Computed values

r2SCAN meta-GGA run on In8P3As5 (Amm2) finished: density = 5.246 g/cm³, mean distance to the nearest neighbour = 2.592 Å, lattice constant a = 4.265 Å, lattice constant b = 17.06 Å, lattice constant c = 12.06 Å, mean distance from the In site to its 4 nearest neighbours = 2.612 Å
DFT (PBEsol) run on B2 AlRu (remark: doubtful: it includes the strain energy of another functional's geometry) finished: formation energy = -0.61 eV/atom [measured: formation enthalpy -124 kJ/mol (give or take 0.017, by direct synthesis calorimetry)]
DFT (PBEsol) run on Pd4InGe (P-6m2) finished: density of states within about 0.2 eV of the Fermi level = 0.458 states/eV per atom
PBE0@PBE run on ZnCd₂MgTe₄ (Cm), (001)-plane biaxial strain: +2%, cell clamped out of plane finished: computed smallest direct gap = 2.208 eV
optB88-vdW run on SrH₄O₃ (Pmc2₁), (100)-plane biaxial strain: +1.6%, cell clamped out of plane finished: energy relative to the unstrained cell = 1.607 meV/atom, mean in-plane stress, positive in tension = 1.656 GPa
rev-vdW-DF2 run on HgBr (I4/mmm) finished: computed smallest direct gap = 2.383 eV
HSE06 hybrid DFT run on TiPbO₃ (Pm3̄m) finished: computed band gap = 2.67 eV
r2SCAN meta-GGA run on L12 FeNi3 (Pm-3m) finished: magnetic moment = 1.30 μB/atom [measured: saturation moment per atom 1.22 μB (single crystal, 300 K, atomically ordered, volume magnetization)]
DFT (PBE) run on VNa₃P₂Cl₂ (Fmm2) finished: formation energy = -0.73 eV/atom
SCAN run on W2MoSi6 (C222) (remark: doubtful: the gap is so narrow that the bands may be crossed or inverted) finished: computed smallest direct gap = 0.734 eV
DFT-LDA run on CaVAsO6 (Cm) (remark: doubtful) finished: hole mass (harmonic mean over directions) = 6.154 m_e
DFT (PBE) run on FeMoPBi (P3m1), +3.38% shear strain between [0001] and [1-100] finished: density of states at the Fermi level = 1.065 states/eV per atom, mean Fermi velocity = 2.162 10⁵ m/s, spin polarisation near the Fermi level = -45.26 %, largest spin moment on one atom = 1.190 μB
rev-vdW-DF2 run on hexagonal Ge2Sb2Te5 (P-3m1), +1% uniaxial strain along [11-20] (remark: doubtful: the gap is so narrow that the bands may be inverted) finished: hole mass (harmonic mean over directions) = 0.040 m_e
PET-OMAD-S (machine-learned potential) run on SnScSe₂I (I4̄m2) finished: formation energy = -0.88 eV/atom
DFT (PBEsol) run on InGaTe2 (I222) finished: lattice constant a = 6.844 Å, lattice constant b = 8.133 Å, lattice constant c = 8.198 Å, density = 6.401 g/cm³, mean distance to the nearest neighbour = 2.864 Å, shortest distance from Te to its first shell of neighbours = 2.667 Å
SevenNet-0 (machine-learned potential) run on Mo₇Fe (Im3̄m) finished: formation energy = 0.04 eV/atom
SevenNet-0 (machine-learned potential) run on Pb3Si (P-4m2) (remark: doubtful: it relaxed to a cell whose proportions differ from the given one's by over 8%) finished: volume = 37.4 Å³/atom
PBE+D3(BJ) run on MoSSe (P6̄m2), pressure: 3 GPa finished: lowest optical phonon at the zone centre (negative if imaginary) = 43.39 cm⁻¹
DFT-LDA run on Ga₂Al₂P₃As (Pm), -0.8% uniaxial strain parallel to [100] finished: volume = 20.5 Å³/atom
DFT (PBEsol) run on ordered InP₀.₂₅As₀.₇₅ (R3m), under biaxial strain of +1.5% in the (0001) plane finished: lattice constant a = 4.334 Å, lattice constant c = 41.44 Å, density = 5.285 g/cm³, mean distance to the nearest neighbour = 2.615 Å, shortest distance from In to its first shell of neighbours = 2.555 Å, longest distance from In to its first shell of neighbours = 2.647 Å
DFT (PBE) run on zinc-blende NbN finished: volume = 13.4 Å³/atom [measured: NbN (Fm-3m): volume 10.50 Å³/atom (diffraction)]
DFT-LDA run on TeO3 (R-3c), -4.5% biaxial strain in the (0001) plane finished: computed band gap = 0.93 eV [measured: unstrained TeO3 (VF3-type rhombohedral (phase I, beta-TeO3), R-3c): band gap 3.25 eV (powder)]
DFT (PBE) run on Rb2Mn3GeAs4 (C222) finished: lattice constant a = 5.763 Å, lattice constant b = 14.93 Å, lattice constant c = 5.766 Å
PBE+D3(BJ) run on InNaBr₄ (P3m1) finished: formation energy = -1.00 eV/atom